Crystal  Symmetry  Case  experiment  Method  Remark  Result
Sr-Pb compound SrPb₃  Pm3̄m, cubic  (001)-plane biaxial strain: -3%, cell clamped out of plane  -  DFT (PBEsol)  -  mean in-plane stress σ∥ (positive = tensile) -3.285 GPa
beta-Si₃N₄  P6₃/m, hexagonal  +3.6% [11̄00] uniaxial strain  unstrained Si3N4 (P63/m): electronic permittivity 4; unstrained Si3N4 (β, P63/m): refractive index 2.05 (at 589 nm, least principal value)  revPBE  -  mean clamped-ion dielectric constant 4.297; long-wavelength index of refraction (isotropic average) 2.073
VSi₂ (vanadium silicide)  Fddd, orthorhombic  -  -  PET-MAD-S 1.6 (machine-learned potential)  -  softest optical mode frequency at q = 0 (negative if unstable) 197.4 cm⁻¹
Ga₂Se₃ (gallium selenide)  R3̄c, rhombohedral  -  Ga2Se3 (cubic, F-43m): formation enthalpy -408.8 kJ/mol (298 K)  DFT (PBEsol)  -  formation enthalpy -0.42 eV atom⁻¹
MnO  I-4m2  -0.75% biaxial strain in the (001) plane  -  rigid-ion Morse (force field)  -  mean in-plane stress σ∥ (positive = tensile) 0.216 GPa
delta′-NbN  P6₃/mmc, hexagonal  input structure in space group P63/mmc  volume 10.55 Å³/atom (diffraction)  PET-OMAD-S (machine-learned potential)  -  atomic volume 10.4 Å³/atom
B1 InN  -  -  InN (P63mc): volume 15.39 Å³/atom (diffraction)  DFT (PBE)  -  atomic volume 12.9 Å³/atom
half-Heusler ErNiSb  F4̄3m, cubic  -1.5% biaxial strain parallel to (001)  unstrained ErNiSb (F-43m): volume 20.55 Å³/atom (diffraction)  DFT (PBEsol)  -  atomic volume 20.0 Å³/atom
RuCoPtSi6  P-3m1  P-3m1 order with 0% unlike pairs  -  revPBE  -  electronic density of states near the Fermi level (within about 0.4 eV) 0.314 states/eV per atom
Fe4PtNi5  P2/m  -  -  LAK  doubtful: it includes the strain energy of another functional's geometry  formation enthalpy -0.07 eV atom⁻¹
ordered NiGe₀.₅Si₀.₅  Pmm2, orthorhombic  +1.6% [001] uniaxial strain  -  DFT (PBEsol)  -  atomic volume 12.1 Å³/atom
CoNiGe2  Pmc21  -1% uniaxial strain along [010]  -  DFT-LDA  -  atomic volume 12.5 Å³/atom
As1 B1  P6₃/mmc, hexagonal  -3% biaxial strain parallel to (0001)  -  GFN1-xTB (tight binding)  -  softest optical mode frequency at q = 0 (negative if unstable) -277.9 cm⁻¹
α-AgSbS2  C2/c  -  -  DFT (PBE)  doubtful  hole effective mass (harmonic mean over directions) 1.151 m_0
HgSbSe2  P3m1  -  -  DFT (PBE)  -  formation enthalpy -0.01 eV atom⁻¹
LuTaO₄ (lutetium tantalum oxide)  C2, monoclinic  -  LuTaO4 (P2/c): volume 11.92 Å³/atom (diffraction)  DFT (PBE)  -  atomic volume 12.9 Å³/atom